{"compound": "tetragonal Pt2PdNi6", "space_group": "P4_2/mnm", "method": "r2SCAN", "cell parameter a [Å]": 7.699, "lattice parameter c [Å]": 3.722}
{"compound": "rhombohedral PtNiPb2O6", "space_group": "R3", "method": "PBEsol", "remark": "not the ground state", "near-Fermi-level density of states (DOS, window half-width ≈ 0.4 eV) [states/eV per atom]": 0.474, "spin polarization near the Fermi level [%]": -6.03, "maximum atom-resolved spin moment [μ_B]": 1.210}
{"compound": "orthorhombic RbCu2VS4", "space_group": "Ama2", "system": "sulfur-site phosphorus (P_S) (next to 2 Cu and 1 V), 1 out of 16", "method": "PBEsol", "total magnetization of the cell [μ_B]": 0.980}
{"compound": "orthorhombic TiP4", "space_group": "Cmmm", "method": "r2SCAN", "volume [A^3/atom]": 16.3}
{"compound": "211 MAX phase Ta2AlC", "system": "tantalum-site titanium (Ti_Ta), 1 out of 16", "method": "BEEF-vdW", "near-Fermi-level density of states (DOS, window half-width ≈ 0.4 eV) [states/eV per atom]": 0.315}
{"compound": "rhombohedral SnGeSeTe", "space_group": "R3m", "system": "(010) surface, 4.2 Å thin film", "method": "PET-MAD-S 1.6 (machine-learned potential)", "γ_surf [J m-2]": 0.22}
{"compound": "tetragonal CaMgGe", "space_group": "P4/nmm", "system": "(100) surface, 13.1 Å thin film", "method": "BEEF-vdW", "remark": "doubtful: the gap is so narrow that the bands may be crossed or inverted", "theoretical smallest direct gap [eV]": 0.108}
{"compound": "rhombohedral Ba4SiGe", "space_group": "R-3m", "system": "neutral barium vacancy (V_Ba) (next to 1 Ge and 3 Si), 24-atom supercell, referenced to the pure elements", "method": "PBEsol", "defect formation enthalpy ΔH_f [eV]": 1.93}
{"compound": "monoclinic Y8Au4MgInGa2", "space_group": "P2/m", "method": "PBEsol", "E_form [eV atom⁻¹]": -0.65}
{"compound": "monoclinic SnSe", "space_group": "P2_1/m", "system": "two-dimensional crystal, 1 monolayer", "method": "r2SCAN", "remark": "doubtful: the cells may differ in a second way, such as a distortion that only some of them made, so their differences needn't come from the stated change", "E_vac − E_VBM [eV]": 4.42, "experiment": "SnSe (orthorhombic (GeS-type, Pnma)): ionisation energy = 4.92 eV ((100) face, XPS secondary cut-off)"}
{"compound": "tetragonal CaCu6Ge2", "space_group": "P4/mmm", "method": "r2SCAN", "cell parameter a [Å]": 4.102, "lattice parameter c [Å]": 7.883, "volumetric mass density [g cm⁻³]": 7.095, "average nearest-neighbour interatomic distance [Å]": 2.516, "mean separation ⟨d⟩ between copper and its 6 closest neighbors [Å]": 2.470}
{"compound": "rhombohedral BaSrIn2I6", "space_group": "R3", "method": "PBEsol", "E_form [eV atom⁻¹]": -1.35}